Simulation summary

Cd2ZnS3 [Cmc21] | evGW0 from r2SCAN | evGW0 direct band gap 2.92 eV
Li2PbGeS4 [I-42m] | evGW0 from r2SCAN | evGW0 direct band gap 3.70 eV
tetragonal AgCdGaTe$_{3}$ [No. 122] | evGW0 from r2SCAN | evGW0 direct band gap 1.54 eV
triclinic ScPS$_{4}$ [No. 2] | evGW0 from r2SCAN | evGW0 direct band gap 3.77 eV
cubic Ba$_{6}$ZrO$_{8}$ [No. 225] | evGW0 from r2SCAN | evGW0 direct band gap 4.60 eV
MgGeSb2 [I-42d] | evGW0 from r2SCAN | evGW0 direct band gap 1.17 eV
rhombohedral RbHf$_{2}$(AsO$_{4}$)$_{3}$ [No. 167] | evGW0 from r2SCAN | evGW0 direct band gap 7.85 eV
trigonal TiS$_{2}$ [No. 164] | evGW0 from r2SCAN | evGW0 direct band gap 1.41 eV
monoclinic ScAl$_{3}$N$_{4}$ [No. 8] | evGW0 from r2SCAN | evGW0 direct band gap 5.76 eV
tetragonal Tl$_{4}$PbTe$_{3}$ [No. 140] | evGW0 from r2SCAN | evGW0 direct band gap 0.59 eV [measured: band gap 0.19 eV (tetragonal, single crystal, ellipsometry / UV-vis diffuse reflectance)]
InAlN2 [P21] | evGW0 from r2SCAN | evGW0 direct band gap 3.17 eV [measured: Al0.5In0.5N (alloy, wurtzite, P63mc): optical gap 2.56 eV (film, sputtered on sapphire, degenerate n-type 10^20-10^21 cm-3, Burstein-Moss shifted)]
monoclinic Zr$_{5}$Ti$_{7}$O$_{24}$ [No. 7] | evGW0 from r2SCAN | evGW0 direct band gap 5.46 eV
cubic pyrochlore Y$_{2}$Ge$_{2}$O$_{7}$ | evGW0 from r2SCAN | evGW0 direct band gap 6.25 eV
chalcopyrite MgGeP$_{2}$ | evGW0 from r2SCAN | evGW0 direct band gap 2.36 eV [measured: MgGeP2 (sphalerite, F-43m): band gap 2.0 eV]
rhombohedral BiGeTe$_{3}$ [No. 148] | evGW0 from r2SCAN | evGW0 direct band gap 0.69 eV
wolframite-type ZnWO$_{4}$ | evGW0 from r2SCAN | evGW0 direct band gap 4.90 eV